Simulation summary

When CaClNSr [P-3m1] is calculated with GGA-PBEsol, the calculated band gap is 1.99 eV. We ran HSEsol on CaF4Tl2 [I4/mmm] and found that its calculated band gap is 4.88 eV. When NiPd2 [I4/mmm] (uniaxial [001] strain of +2%) is calculated with HSE, the calculated band gap is 0.00 eV. When Cl4CoCs2F2 [I4/mmm] is calculated with LDA+U (remark: doubtful: the cells may be in different spin or electronic states, so their differences needn't come from the stated change), the calculated band gap is 0.00 eV. We ran rev-vdW-DF2 on LaTi3 [P-6m2] and found that its calculated band gap is 0.00 eV. When 2H-tungsten(IV) selenide (+6.75% shear, axes [1-100] and [11-20]) is calculated with GFN1-xTB (tight binding), the calculated band gap is 1.30 eV. In the lab, unstrained WSe2 (2H, P63/mmc) shows a band gap of 1.2 eV (bulk, indirect). When CGe4Sn3 [P3m1] is calculated with HSE, the calculated band gap is 0.00 eV. When rock-salt SrO [Fm-3m] is calculated with r²SCAN+D3(BJ)-ATM, the calculated band gap is 3.80 eV. Measurements on it find a band gap of 5.7 eV.